BaZnTiSe4 (P4/nbm); r2SCAN; heat of formation: -1.5 eV atom⁻¹
Ca3Zn2Ga (P4/mmm); PBEsol; lowest Γ-point phonon frequency excluding acoustic modes (imaginary reported as negative): 85.55 cm-1
MnC4 (Pnnm), keeping the MnB4 lattice; PBEsol; lowest Γ-point phonon frequency excluding acoustic modes (imaginary reported as negative): -404.2 cm-1
LuCu4In (F-43m); r2SCAN; volume per atom: 15 Å³ per atom
wurtzite indium antimonide, -4.5% biaxial strain parallel to (0001); PBEsol; volume per atom: 32 Å³ per atom [measured: unstrained InSb (F-43m): volume = 34.12 Å³/atom (diffraction)]
NaAlSnTeSe3 (P1), pressure: 4 GPa; PET-OMat-S (machine-learned potential); volume per atom: 27 Å³ per atom
Ni2PdO4 (Cmmm); HSE06; heat of formation: -1.0 eV atom⁻¹
AgScS2 (P3m1), on the lattice of AgAlS2; HSE06; calculated smallest valence-to-conduction band gap at the same k-point: 2.215 eV